Calculated properties

HfSi4C5 [P3m1]
functional: PET-MAD-S 1.6 (machine-learned potential)
average volume per atom: 11.4 Å³/atom

Sn3S5Se [P3m1]
functional: PBE+D3(BJ)
average volume per atom: 23.1 Å³/atom

Ge9Si5 [R3m], +1.6% biaxial strain in the (0001) plane
functional: MACE-MPA-0 (machine-learned potential)
average volume per atom: 22.7 Å³/atom

HfSn3Se8 [I-42m], +0.75% biaxial strain in the (001) plane
functional: DFT-PBEsol
average volume per atom: 25.1 Å³/atom

HoAs [Fm-3m], -1.5% biaxial strain in the (110) plane
functional: DFT-PBEsol
remark: not the ground state
average volume per atom: 23.0 Å³/atom
experiment: unstrained HoAs (Fm-3m): volume 24.02 Å³/atom (diffraction)

In5N2As3 [C2]
functional: PET-OMat-S+D3(BJ) (machine-learned potential)
average volume per atom: 22.4 Å³/atom

ordered Sn0.5Ge0.5S [P4/mmm]
functional: vdW-DF-C09
average volume per atom: 22.2 Å³/atom

NiCo2As2Cl2 [Cm]
functional: DFT-PBE
average volume per atom: 16.9 Å³/atom

Ta2Nb2CN3 [Cm], -1.5% uniaxial strain along [100]
functional: DFT (r2SCAN)
average volume per atom: 10.8 Å³/atom

51R-SiC, +1% biaxial strain in the (0001) plane
functional: DFT-PBEsol
average volume per atom: 10.5 Å³/atom
experiment: unstrained SiC (51-layer polytype, R3m): volume 10.34 Å³/atom (diffraction)

ordered Ge0.25Si0.75 [R3m]
functional: DFT-PBE
average volume per atom: 21.2 Å³/atom

lonsdaleite-type Sn
functional: GFN1-xTB (tight binding)
average volume per atom: 34.5 Å³/atom
experiment: Sn (I41/amd): volume 27.05 Å³/atom (diffraction)

HfSc3N4 [Pm-3m], +3% uniaxial strain along [001]
functional: revPBE
average volume per atom: 11.9 Å³/atom

ferrite (Fe)
functional: DFT (r2SCAN)
average volume per atom: 11.8 Å³/atom
experiment: volume 11.64 Å³/atom (10 K, diffraction)

Ag [P6/mmm]
functional: GFN1-xTB (tight binding)
average volume per atom: 19.4 Å³/atom
experiment: Ag (Fm-3m): volume 17.06 Å³/atom (diffraction)

Ta3Ni2Si [Fd-3m], at 7.5 GPa
functional: MACE-MPA-0 (machine-learned potential)
average volume per atom: 14.1 Å³/atom

ordered Ge0.625Si0.375 [P3m1], +1.5% biaxial strain in the (0001) plane
functional: DFT (r2SCAN)
average volume per atom: 22.2 Å³/atom

ordered Mg0.75Cd0.25F2 [Pmmm]
functional: SevenNet-l3i5+D3(BJ) (machine-learned potential)
average volume per atom: 12.3 Å³/atom

ordered In1.5Ga0.5NAs [R3m]
functional: vdW-DF-C09
average volume per atom: 20.7 Å³/atom

K3Bi2 [C2/c]
functional: DFT-PBE
average volume per atom: 42.7 Å³/atom

RuMo3Si8 [Cmmm]
functional: DFT-PBEsol
average volume per atom: 14.9 Å³/atom

InGaAlP3 [Imm2], +3% biaxial strain in the (001) plane
functional: revPBE
average volume per atom: 23.8 Å³/atom

TiSi5N8 [I-4], at 6 GPa
functional: PET-MAD-S 1.6+D3(BJ) (machine-learned potential)
average volume per atom: 9.7 Å³/atom

ordered GaSe0.75S0.25 [P3m1]
functional: PBEsol+D3
average volume per atom: 23.1 Å³/atom

Zn2InSc3O8 [R-3m]
functional: DFT (LDA)
average volume per atom: 11.7 Å³/atom

PdNiSi2 [P21/m], +4.5% biaxial strain in the (001) plane
functional: DFT-PBE
average volume per atom: 14.2 Å³/atom

MnFe2Co9 [P4/mmm]
functional: MEAM (force field)
average volume per atom: 11.3 Å³/atom

PtS2 [P-3m1]
functional: DFT (LDA)
average volume per atom: 16.4 Å³/atom
experiment: volume 18.26 Å³/atom (diffraction)

Ti6GaSn [P-6m2]
functional: SevenNet-l3i5 (machine-learned potential)
average volume per atom: 17.2 Å³/atom

In6ScBN8 [P-42m]
functional: DFT-PBEsol
average volume per atom: 13.7 Å³/atom

MgGeO3 [Cm]
functional: DFT-PBE
average volume per atom: 11.2 Å³/atom
experiment: MgGeO3 (C2/c): volume 10.88 Å³/atom (293 K, diffraction)

GaY2BN4 [P3m1]
functional: DFT-PBEsol
average volume per atom: 13.3 Å³/atom